Computed values

AgLiClBr (P3m1), +2% biaxial strain in the (10-10) plane; PET-OMAD-S (machine-learned potential); energy relative to the unstrained cell 1.379 meV/atom; mean in-plane stress, positive in tension 0.458 GPa
Nb2WHfN4 (P2/m); PET-OMat-S (machine-learned potential); lowest optical phonon at the zone centre (negative if imaginary) -242.5 cm⁻¹
FeNaKF4 (I4mm), at a pressure of 12 GPa; PBE+U; net moment 0.00 μB/atom
Mg3SSeTe (P3m1); r²SCAN; volume 27.3 Å³/atom
Au (Im-3m); optB88-vdW; density of states within about 0.2 eV of the Fermi level 0.292 states/eV per atom; mean Fermi velocity 13.77 10⁵ m/s; elastic constant C11 133.8 GPa; elastic constant C12 142.6 GPa; elastic constant C44 52.11 GPa
HfSSe, sheet; LDA; mean in-plane Young's modulus of the sheet 79.15 N/m
Al3Se2S, sheet; GGA-PBE; ionization energy 5.91 eV
NbGeSb (P4/nmm), -1.5% uniaxial deformation along [110]; SevenNet-0 (machine-learned potential); energy relative to the unstrained cell 2.565 meV/atom; uniaxial stress, positive in tension -2.816 GPa
ScIn3N4 (P3m1); r²SCAN; lattice constant a 3.544 Å; lattice constant c 11.23 Å; density 6.055 g/cm³; mean distance to the nearest neighbour 2.137 Å
HfSnTe4 (I-4); MACE-MPA-0 (machine-learned potential) (remark: without LO-TO splitting); top optical phonon 166 cm-1
VTaN2 (P3m1); LDA; energy of formation -1.34 eV/atom
ZnKF3 fluoroperovskite; GGA-PBE; volume 14.1 Å³/atom; vs observed: volume = 13.29 Å³/atom (diffraction)
P2O3, sheet; GGA-PBE; ionization energy 6.53 eV
tetragonal RuNb, -2.4% uniaxial deformation along [110]; GGA-PBE; volume 15.9 Å³/atom; vs observed: unstrained RuNb (P4/mmm): volume = 15.88 Å³/atom (diffraction)
Zn3Cd3Mg2O8 (P3m1), under uniaxial strain of +2.4% in the [0001] direction, other dimensions fixed; PBE0@PBE; calculated smallest direct gap 2.361 eV
PtCuAg (P3m1); PET-OMat-S (machine-learned potential) (remark: without LO-TO splitting); top optical phonon 213 cm-1